First-principles data

Formula & Space group & Case & Functional & Remark & Result & expt. \\
\hline
W2PtReS8 & P3m1 & - & r²SCAN+D3(BJ) & - & net moment 0.08 μB per atom & - \\
Ge2SeS & Pmc21 & - & GGA-PBEsol & - & energy of formation -0.26 eV per atom & - \\
Li2BiNbO6 & R3 & +1% biaxial strain in the (10-10) plane & GGA-PBE & - & computed band gap 1.24 eV & - \\
MoSSe & - & 2D sheet & LDA & - & computed band gap 1.51 eV & - \\
PtCu3Al8 & C222 & -2% biaxial strain in the (100) plane & EAM (force field) & - & volume 15.8 Å³ per atom & - \\
TaNbV2O10 & Pm & - & PET-OMat-S (machine-learned potential) & - & volume 16.6 Å³ per atom & - \\
WMoS3Se & P3m1 & -1% biaxial strain in the (0001) plane & PBE+D3(BJ) & - & strain normal to the (0001) plane 0.350 % & - \\
arsenic(III) sulfide (As2S3) & - & 2D sheet, +2% uniaxial strain in its plane, at right angles to a shortest lattice vector & GGA-PBEsol & - & transverse strain in the plane -0.740 % & - \\
NbMo3Se8 & P-6m2 & - & GGA-PBE & - & density of states within about 0.4 eV of the Fermi level 0.219 states/eV per atom & - \\
NbAg & P4/nmm & - & GGA-PBE & - & computed band gap 0.00 eV & - \\
GeSiC2 & P-6m2 & +0.5% uniaxial strain along [0001] & PBEsol+D3(BJ)-ATM & - & computed band gap 1.23 eV & - \\
sodium bismuth fluoride (NaBiF4) & R-3m & - & GGA-PBE & without LO-TO splitting & top optical phonon 414 cm⁻¹ & - \\
SrAl2Ge2 & P-3m1 & - & r²SCAN & - & energy of formation -0.49 eV per atom & - \\
MgZnO2 & R3m & +1% biaxial strain in the (10-10) plane & rigid-ion Morse (force field) & - & energy relative to the unstrained cell 1.187 meV/atom; mean in-plane stress, positive in tension 1.600 GPa & - \\
zinc aluminate spinel & - & +2.4% biaxial strain in the (001) plane & WC & - & computed band gap 3.84 eV & - \\
CdZnSSe & Pmm2 & - & GGA-PBEsol & - & lattice constant a 4.003 Å; lattice constant b 4.054 Å; lattice constant c 5.787 Å; density 5.107 g/cm³; mean distance to the nearest neighbour 2.420 Å; shortest distance from Cd to its first shell of neighbours 2.524 Å & - \\
NiNbS4 & P-6m2 & +1.2% biaxial strain in the (0001) plane & PBE+D3(BJ) & - & strain normal to the (0001) plane -0.223 % & - \\
RhPt & R-3m & - & r²SCAN & - & lattice constant a 2.747 Å; lattice constant c 13.37 Å; density 16.99 g/cm³; mean distance to the nearest neighbour 2.735 Å & - \\
ScCuSTe & Pmm2 & -3% uniaxial strain along [001] & r²SCAN & - & longest distance from S to its first shell of neighbours 2.448 Å & - \\
LaB12Si & P4/mmm & - & SevenNet-l3i5 (machine-learned potential) & - & volume 10.3 Å³ per atom & - \\
Mg4Se3S5 & P1 & - & r²SCAN & - & energy of formation -0.95 eV per atom & - \\
CdZn5S3Se3 & Cm & -0.5% biaxial strain in the (001) plane & GGA-PBE & - & hole mass (harmonic mean over directions) 0.338 m_e & - \\
ScAlN2 & P3m1 & - & PET-MAD-S 1.6 (machine-learned potential) & - & shear modulus (Hill average) 67.29 GPa; Young's modulus (Hill average) 178.1 GPa; elastic constant C11 266.6 GPa; elastic constant C12 115.6 GPa; elastic constant C13 131.8 GPa; elastic constant C33 223.1 GPa & - \\
marcasite-type ruthenium diantimonide & - & - & PET-MAD-S 1.6 (machine-learned potential) & - & shear modulus (Hill average) 83.51 GPa; Young's modulus (Hill average) 202.4 GPa; Poisson's ratio (Hill average) 0.212; longitudinal speed of sound in a polycrystal 5.083 km/s; transverse speed of sound in a polycrystal 3.072 km/s; elastic Debye temperature 363.3 K & Debye temperature 359 K (single crystal, calorimetric, specific heat) \\
Ag5Zn8 & I-43m & +3% uniaxial strain along [111] & GGA-PBEsol & - & uniaxial stress, positive in tension 2.786 GPa & - \\
Tl2SnTe3 & C2/m & - & GLLB-SC & - & computed smallest direct gap 0.477 eV & - \\
α-zirconium monosilicide & - & - & PET-MAD-S 1.6 (machine-learned potential) & - & energy of formation -1.00 eV per atom & formation enthalpy -37 kcal/mol, or -0.802 eV/atom (FeB type, 298 K) \\
VNiGeSi & Pm & - & GGA-PBEsol & - & density of states within about 0.2 eV of the Fermi level 0.461 states/eV per atom & - \\
InSc3O6 & Cm & - & LAK & - & mean electron mass 0.63 electron masses & - \\
SnGeS4 & I-4 & - & PET-OMAD-S (machine-learned potential) & - & energy of formation -0.33 eV per atom & - \\
SrSnS2 & P21/c & - & SevenNet-0 (machine-learned potential) & without LO-TO splitting & top optical phonon 231 cm⁻¹ & - \\
Hf3Al3C5 & P63/mmc & +1% biaxial strain in the (0001) plane, other dimensions held & r²SCAN & - & density of states within about 0.4 eV of the Fermi level 0.077 states/eV per atom & - \\